DFT results

[r²SCAN+D3(BJ)] Ga8Te3Se3S2 in Pm: lattice constant a = 6.627 Å, lattice constant b = 3.842 Å, lattice constant c = 16.29 Å, density = 4.971 g/cm³, mean distance to the nearest neighbour = 2.450 Å, β of the conventional cell = 90.73 °
[DFT-PBE] SnPbSe2Te in R3m, nanosheet, 1-layer (remark: doubtful: it includes the strain energy of another functional's geometry): energy of formation = -0.28 eV/atom
[DFT-r2SCAN] (110) cubic sodium bismuthide surface, slab thickness = 8.1 Å: mean distance to the nearest neighbour = 3.154 Å, distance between the film's outermost nuclei = 5.785 Å, shortest distance between two atoms = 3.083 Å
[PBE+D3(BJ)] WS2 in P63/mmc, sheet, 1 layer: electron affinity = 3.77 eV; vs expt.: WS2 (R3m): electron affinity 3.62 eV (film, 1 layer, inverse photoemission with UPS)
[DFT-PBEsol] geversite (platinum diantimonide): lattice constant a = 6.460 Å; vs expt.: a = 6.44 Å
[DFT-PBE] (001) TiHf2N3 surface in Immm, slab thickness = 4.7 Å: work function = 3.72 eV
[DFT-r2SCAN] antiperovskite Na3OCl, neutral missing chlorine atom, 40-atom simulation cell: mean outward shift of the defect site's first shell of neighbours = 0.038 Å, largest shift of a host atom = 0.038 Å
[DFT-r2SCAN] (11-20) layered lithium niobite surface, slab thickness = 7.2 Å: ionization energy = 3.02 eV
[DFT (LDA)] Zr2Hf3C5 in R-3m, phosphorus incorporated on the carbon sublattice (next to 6 Zr), 20% P substitution: density of states within about 0.4 eV of the Fermi level = 0.180 states/eV per atom
[DFT (LDA)] Ga4TeSeS2, nanosheet: lattice constant a = 3.703 Å, mean distance to the nearest neighbour = 2.410 Å, height between the outermost atoms = 4.850 Å, mean distance from Se to its 3 nearest neighbours = 2.424 Å, mean distance from Te to its 3 nearest neighbours = 2.580 Å
[PET-MAD-S 1.6 (machine-learned potential)] Pt3SrBa2Sb3 in R32: transverse speed of sound in a polycrystal = 1.626 km/s, elastic Debye temperature = 177.1 K
[DFT-r2SCAN] MoNbW2Ti4Si8 in Amm2: mean distance from Nb to its 12 nearest neighbours = 2.795 Å
[DFT-r2SCAN] (100) Al2YN3 surface in P21/m, slab thickness = 16.7 Å: electron affinity = 2.80 eV
[DFT-r2SCAN] Cd2SeS in P-4m2: computed band gap = 1.21 eV
[PET-MAD-S 1.6 (machine-learned potential)] Mg2SrBa in Cm: lowest optical phonon at the zone centre (negative if imaginary) = 57.98 cm⁻¹
[DFT-PBEsol] RuCo2Hf3B3 in Amm2: mean distance from Co to its 12 nearest neighbours = 2.543 Å